First-principles data

We ran DFT (PBEsol) on HfZrVN$_{3}$ (Imm2) and found that its net magnetic moment μ is 0.20 μ_B/atom.
We ran r²SCAN+D3(BJ)-ATM on Na$_{3}$AuO$_{2}$ (P4$_{2}$/mnm) and found that its volume is 17.4 Å^3/atom. As measured, Na3AuO2 (P42/mnm) has a volume of 17.97 Å³/atom (diffraction).
When YCoAl$_{5}$ (P4/mmm) is calculated with DFT (PBEsol), the bulk modulus is 99 GPa.
We ran DFT (PBEsol) on VAl2Fe (Fmmm) and found that its calculated bandgap energy is 0.00 eV.
When Li substituting for Cu in Pt7Cu (Fm-3m) (1 in 4) is calculated with r2SCAN meta-GGA, the N(E) within ~0.4 eV of E$_{F}$ is 1.076 states/eV per atom.
We ran r2SCAN meta-GGA on a neutral vacant Ag site (site 4 of 4) in Ag$_{7}$Al (P-1) (24-atom supercell) and found that its N(E) within ~0.4 eV of E$_{F}$ is 0.273 states/eV per atom.
When Ge substituting for In (14-fold site) in Ca4MgIn3 (R-3m) (1 in 12) is calculated with r2SCAN meta-GGA, the N(E) within ~0.4 eV of E$_{F}$ is 0.435 states/eV per atom.
When CdZn$_{2}$Se$_{3}$ (Cc) is calculated with GW (G₀W₀@r²SCAN), the calculated direct band gap is 2.145 eV.
When InGa$_{2}$As$_{2}$Sb (Cm) is calculated with PET-OMat-S (machine-learned potential), the bulk modulus is 50 GPa.
When Ti-site W in ordered Zr$_{0.5}$Ti$_{0.5}$Se$_{2}$ (P2/m) (1 of 4 replaced) is calculated with HSE06 hybrid DFT (remark: doubtful: it includes the strain energy of another functional's geometry), the ΔE$_{sub}$ is 3.90 eV.
When ordered EuAgP$_{0.5}$As$_{0.5}$ (P-6m2) is calculated with DFT (PBEsol), the a-axis length is 4.391 Å and the unit-cell edge length c is 7.744 Å.
When Cu-site Hf in Ba$_{2}$CuO$_{3}$ (Immm) (1 of 5 replaced) is calculated with r²SCAN+rVV10+SOC (remark: doubtful: it includes the strain energy of another functional's geometry), the ΔE$_{sub}$ is -4.66 eV.
When the (0001) surface of Pt3Al2 (P63/mmc) (13.0 Å film) is calculated with HSE12 (remark: doubtful), the E$_{vac}$ − E$_{F}$ is 4.83 eV.
When Co$_{2}$Al$_{3}$Si (Fd-3m) is calculated with DFT (PBEsol), the N(E) within ~0.4 eV of E$_{F}$ is 0.342 states/eV per atom.
When a neutral Sc-on-Pd antisite defect in ScTiPd$_{2}$ (P4/mmm) (32-atom supercell, elemental reference states) is calculated with optB88-vdW (remark: doubtful: it includes the strain energy of another functional's geometry), the defect formation enthalpy ΔH$_{f}$ is 1.78 eV.
When chromium dinitride (CrN$_{2}$) (P6$_{3}$/mmc) is calculated with vdW-DF-cx, the calculated widest DOS gap near the Fermi level E$_{F}$ is 0.754 eV and the calculated occupied-unoccupied gap is 0.754 eV.
We ran DFT (PBEsol) on TaW$_{2}$Mo (Immm) and found that its N(E) within ~0.4 eV of E$_{F}$ is 0.438 states/eV per atom.
When vanadium-site In (site 2 of 2) in WV$_{2}$IrO$_{8}$ (Imm2) (1 of 6 replaced) is calculated with r2SCAN meta-GGA, the a-axis length is 6.525 Å, the b lattice parameter is 6.600 Å, the unit-cell edge length c is 5.999 Å, the mean dopant-site bond length (CN = 6) is 2.131 Å and the change in average atomic volume is 2.154 %.
When RuAlGa (Fdd2) is calculated with optB88-vdW (remark: doubtful: it includes the strain energy of another functional's geometry), the mixing energy relative to RuAl$_{2}$ and RuGa$_{2}$ in the Fddd structure is -15.81 meV atom⁻¹.
When Lu substituting for Ba in cubic BaF2 (Fm-3m) (1 in 8) is calculated with r²SCAN+D3(BJ), the net spin magnetic moment per cell is 1 μ_B and the largest single-site spin moment (m$_{max}$) is 0.024 μ_B.
We ran DD-r²SCANH on Ge-site Te in α-PbO2-type germania (1 of 8 replaced) and found that its calculated widest DOS gap near the Fermi level E$_{F}$ is 3.297 eV and its calculated occupied-unoccupied gap is 3.297 eV. In experiments on undoped GeO2 (rutile, P42/mnm), the band gap is 4.6 eV.
We ran HSE06 hybrid DFT on chalcopyrite AGSe and found that its bulk modulus is 55 GPa. Experiment gives it a bulk modulus of 54.8 GPa (chalcopyrite).
We ran r2SCAN meta-GGA on Ag-site Mg in Ag$_{2}$SnSSe$_{2}$ (Cm) (1 of 12 replaced) (remark: doubtful) and found that its ΔE$_{sub}$ is -1.87 eV.
We ran HSE06 hybrid DFT on a slab cut parallel to the (001) plane of LaPd$_{4}$Sn$_{6}$ (≈10-Å-thick layer with the outermost Sn substituted by In, indices in the ordered crystal's lattice basis) and found that its N(E) within ~0.2 eV of E$_{F}$ is 0.441 states/eV per atom.